First-principles data

r2SCAN+rVV10 predicts that erbium(III) chloride (ErCl3) [Pnnm] has a volume of 27.3 Å³/atom.
r2SCANh predicts that ordered Ag3HgZr0.5Ti0.5Nb3O12 [R3] has a volume of 12.2 Å³/atom.
r2SCAN+U gives Cs7Cu7O12(O2)2 [C2/m] a volume of 24.1 Å³/atom.
r2SCAN+rVV10 predicts that TlNbO2F2 [P31m] has a volume of 16.2 Å³/atom.
HSE06+D3 gives BiCdO2I [Pnma] a volume of 22.5 Å³/atom.
r²SCAN predicts that RaNiO3 [P63/mmc] has a volume of 14.0 Å³/atom.
optB86b-vdW predicts that Pd2Pt [Pnma] has a volume of 15.0 Å³/atom.
r²SCAN predicts that Gd3PS3 [Pm-3m] has a volume of 25.2 Å³/atom.
r²SCAN gives ZnSc9N10 [P-3m1] a volume of 11.8 Å³/atom.
optB86b-vdW predicts that AlSiTe [R-3m] has a volume of 27.2 Å³/atom.
r²SCAN predicts that SmPd5Au4 [Cmmm] has a volume of 17.1 Å³/atom.
r²SCAN predicts that cubic perovskite CaCoH3 has a volume of 8.8 Å³/atom.
r²SCAN predicts that BeGe2Si3As2 [P-4m2] has a volume of 20.1 Å³/atom.
HSE predicts that germania (GeO2) [P-31m] has a volume of 9.1 Å³/atom. In experiments on GeO2 (P42/mnm), the volume is 9.26 Å³/atom (diffraction).
r²SCAN predicts that Zr4CN3 [P63/mmc] has a volume of 12.3 Å³/atom.
r²SCAN gives Sc2Ir2GeSi [Pmc21] a volume of 16.3 Å³/atom.